## MnCoGe in P-62m, hexagonal
DFT (r2SCAN) results
remark: doubtful: it relaxed to a cell whose proportions differ from the given one's by over 8%
c<sub>13</sub>: 120.1 GPa
c<sub>33</sub>: 151.6 GPa
c<sub>44</sub>: 80.01 GPa
highest spin magnetic moment among all atomic sites: 3.647 Bohr magnetons
Poisson's ratio (Voigt–Reuss–Hill average): 0.319
polycrystalline longitudinal sound velocity: 5.248 km/s
measured: MnCoGe (hexagonal Ni2In-type, P63/mmc): ordered moment 2.4 μB (for Mn, NMR)